| Formula | Space group | System | Theory | Remark | Result | observed |
|---|---|---|---|---|---|---|
| Cu₆S₄SeTe | P3m1, No. 156 | - | PBEsol+D3(BJ) | doubtful: it includes the strain energy of another functional's geometry | ΔH_f -0.14 eV/atom | - |
| IrPtAgAl | P4mm | - | SevenNet-l3i5 (machine-learned potential) | - | ΔH_f -0.28 eV/atom | - |
| RuCoIrPtSi₈ | Pmm2, No. 25 | - | GGA-PBEsol | - | cell volume per atom 14.5 Å^3/atom | - |
| HfSiC2 | P3m1 | -0.5% biaxial strain in the (11-20) plane | GGA-PBE | doubtful | mean clamped-ion dielectric constant 13.37; isotropically averaged refractive index n(λ → ∞) 3.656 | - |
| Y2Sc4InN7 | Cm | -0.75% uniaxial strain along [100] | LDA | - | reciprocal of the direction-averaged inverse hole effective mass 0.505 mₑ; energy difference ΔE with respect to the unstrained lattice 0.706 meV/atom; uniaxial tensile stress (negative in compression) -2.394 GPa | - |
| Mn₂FePd | P4/mmm, No. 123 | - | optB88-vdW | - | computed band gap E_g 0.00 eV | - |
| η-AuSn₄ | Ccce, No. 68 | biaxially strained by +1.5% in the (010) plane | PET-MAD-S 1.6 (machine-learned potential) | - | energy difference ΔE with respect to the unstrained lattice 2.567 meV/atom; average in-plane normal stress (+ tensile, − compressive) 1.038 GPa | - |
| BiSbSe₃ | - | freestanding sheet, uniaxial Δa/a_0 = -2%, with a the shortest lattice vector | GGA-PBE | - | energy difference ΔE with respect to the unstrained lattice 2.435 meV/atom; in-plane uniaxial stress (+ tensile, − compressive) -1.312 N/m | - |
| barium chloride | P3̄m1, No. 164 | - | HSE06@PBE | - | computed band gap E_g 6.32 eV | - |
| CdSnO₂ | P4mm, No. 99 | - | r2SCAN+D3(BJ) | - | a 3.886 Å; length of lattice vector c 4.420 Å; density 6.545 g/cc; average nearest-neighbor distance ⟨d_NN⟩ 2.185 Å; d_min(Sn–first shell) 2.169 Å; first-shell Sn bond distance (max.) 2.169 Å | - |
| PdCoSi2 | P4mm | - | GGA-PBEsol | doubtful: the average over energy may be far from the value at the Fermi level itself, and can even change the other way | near-Fermi-level density of states (DOS, window half-width ≈ 0.4 eV) 0.457 states/eV per atom | - |
| ordered Ba₀.₅Sr₀.₅In₃ | Fm3̄m, No. 225 | - | GGA-PBE | - | ΔH_f -0.29 eV/atom | - |
| Ge₂SbGaS₅ | P3m1, No. 156 | - | LDA | - | computed band gap E_g 0.24 eV | - |
| ordered LuSe₀.₇₅S₀.₂₅ | Pm3̄m, No. 221 | - | PW91 | - | cell volume per atom 21.7 Å^3/atom | - |
| Na | Im-3m | - | GGA-PBE | - | cell volume per atom 37.8 Å^3/atom | volume 37.98 Å³/atom (78 K, diffraction) |
| Al4PAs2Sb | R3m | - | MACE-MPA-0 (machine-learned potential) | - | min. optical phonon freq. at Γ (imag. as negative) 53.49 cm-1 | - |
| OsIrSe₄ | P2/m, No. 10 | external pressure of 2 GPa | rVV10 | - | near-Fermi-level density of states (DOS, window half-width ≈ 0.2 eV) 0.963 states/eV per atom | - |
| Zr3V2CN4 | R-3m | - | PET-OMat-S (machine-learned potential) | - | B_0 237 GPa | - |
| Mn₆SnGeC₂ | P4/mmm, No. 123 | - | GGA-PBEsol | - | magnetic moment 0.59 μ_B/atom | MnSn0.166667Ge0.166667C0.333333 (alloy, Pm-3m): saturation moment per atom 0.144 μB (1.8 K, isothermal magnetization M(H)) |
| TiReSi | P6̄2m, No. 189 | +2% uniaxial deformation along [0001] | r²SCAN | - | cell volume per atom 14.4 Å^3/atom | - |
| Hf₂W₂AlC₃ | P3̄m1, No. 164 | biaxially strained by -1.5% in the (0001) plane | SevenNet-l3i5 (machine-learned potential) | - | cell volume per atom 13.4 Å^3/atom | - |
| CdSn2O5 | Cmcm | -3% biaxial strain in the (001) plane | GGA-PBE | - | computed band gap E_g 0.67 eV | - |
| B1 magnesium sulfide | - | biaxially strained by -2% in the (001) plane | GGA-PBEsol | - | density 2.774 g/cc; average nearest-neighbor distance ⟨d_NN⟩ 2.538 Å; d_min(S–first shell) 2.538 Å; first-shell S bond distance (max.) 2.619 Å; perpendicular strain ε_⊥ along the (001) normal 1.104 % | unstrained MgS (Fm-3m): density 2.68 g/cm³ (pycnometry) |
| rock-salt CrN | Fm-3m | - | LDA | not the ground state | cell volume per atom 8.0 Å^3/atom | volume 8.92 Å³/atom (diffraction) |